Boltzmann equation in r²SCAN+rVV10 run on MnGa2Se4 [I-4] (remark: without scattering by spins) finished: ratio of maximum to minimum directional lattice thermal conductivity at 300 K from the Boltzmann transport equation with the r2SCAN functional = 1.42, smallest principal value of the lattice thermal conductivity tensor at 300 K from the Boltzmann transport equation with r²SCAN = 5.35 W/m·K, average lattice thermal conductivity at 300 K (r2SCAN+rVV10) = 6.09 W/m·K
Boltzmann equation in r²SCAN run on chalcopyrite CuGaS2 [I-42d] finished: ratio of maximum to minimum directional lattice thermal conductivity at 300 K from the Boltzmann transport equation with the r2SCAN functional = 1.14, smallest principal value of the lattice thermal conductivity tensor at 300 K from the Boltzmann transport equation with r²SCAN = 10.58 W/m·K, r2SCAN average phonon linewidth-to-frequency ratio at 300 K = 2.8 %, lattice thermal conductivity (κ_xx + κ_yy + κ_zz)/3 at 300 K (r2SCAN, BTE) = 11.07 W/m·K; vs measured: thermal conductivity 9.3 W/(m K) (295 K)
Boltzmann equation in r²SCAN run on HoFeO3 [Pnma] (remark: without scattering by spins) finished: ratio of maximum to minimum directional lattice thermal conductivity at 300 K from the Boltzmann transport equation with the r2SCAN functional = 1.11, smallest principal value of the lattice thermal conductivity tensor at 300 K from the Boltzmann transport equation with r²SCAN = 4.59 W/m·K, lattice thermal conductivity (κ_xx + κ_yy + κ_zz)/3 at 300 K (r2SCAN, BTE) = 4.86 W/m·K, mean phonon thermal conductivity κ_ph at 300 K and 20 nm grain size calculated with the r2SCAN functional = 2.37 W/m·K
Boltzmann equation in r²SCAN+rVV10 run on CdSeTeZn [R3m, #160] finished: ratio of maximum to minimum directional lattice thermal conductivity at 300 K from the Boltzmann transport equation with the r2SCAN functional = 1.13, smallest principal value of the lattice thermal conductivity tensor at 300 K from the Boltzmann transport equation with r²SCAN = 6.23 W/m·K, mode-averaged phonon linewidth normalized by frequency at 300 K in r2SCAN with van der Waals corrections = 1.9 %, lattice thermal conductivity (κ_xx + κ_yy + κ_zz)/3 at 300 K (r2SCAN, BTE) = 6.76 W/m·K
Boltzmann equation in r²SCAN run on CuHgSe2 [I-42d, #122] (remark: without scattering by electrons; metallic, and in good metals electrons carry most of the heat; the lattice part leaves out scattering by electrons, so may be too high) finished: ratio of maximum to minimum directional lattice thermal conductivity at 300 K from the Boltzmann transport equation with the r2SCAN functional = 1.08, smallest principal value of the lattice thermal conductivity tensor at 300 K from the Boltzmann transport equation with r²SCAN = 1.49 W/m·K, lattice thermal conductivity (κ_xx + κ_yy + κ_zz)/3 at 300 K (r2SCAN, BTE) = 1.52 W/m·K, mean phonon thermal conductivity κ_ph at 300 K and 20 nm grain size calculated with the r2SCAN functional = 0.539 W/m·K
Boltzmann equation in r²SCAN run on chernovite (AsO4Y) finished: ratio of maximum to minimum directional lattice thermal conductivity at 300 K from the Boltzmann transport equation with the r2SCAN functional = 1.62, smallest principal value of the lattice thermal conductivity tensor at 300 K from the Boltzmann transport equation with r²SCAN = 11.11 W/m·K, r2SCAN average phonon linewidth-to-frequency ratio at 300 K = 1.2 %, lattice thermal conductivity (κ_xx + κ_yy + κ_zz)/3 at 300 K (r2SCAN, BTE) = 13.40 W/m·K
Boltzmann equation in r²SCAN run on CsCu3S3 [Pm-3n, #223] (remark: without scattering by electrons; metallic, and in good metals electrons carry most of the heat; the lattice part leaves out scattering by electrons, so may be too high) finished: ratio of maximum to minimum directional lattice thermal conductivity at 300 K from the Boltzmann transport equation with the r2SCAN functional = 1.00, minimum over directions of the r2SCAN lattice thermal conductivity (LTC) at 300 K = 3.55 W/m·K, lattice thermal conductivity (κ_xx + κ_yy + κ_zz)/3 at 300 K (r2SCAN, BTE) = 3.55 W/m·K
Boltzmann equation in r²SCAN+rVV10 run on Mg2HgTe3 [Cc] finished: ratio of maximum to minimum directional lattice thermal conductivity at 300 K from the Boltzmann transport equation with the r2SCAN functional = 1.21, smallest principal value of the lattice thermal conductivity tensor at 300 K from the Boltzmann transport equation with r²SCAN = 1.06 W/m·K, r2SCAN Boltzmann-equation mean phonon linewidth relative to frequency at 300 K = 2.86 %, average lattice thermal conductivity at 300 K (r2SCAN+rVV10) = 1.18 W/m·K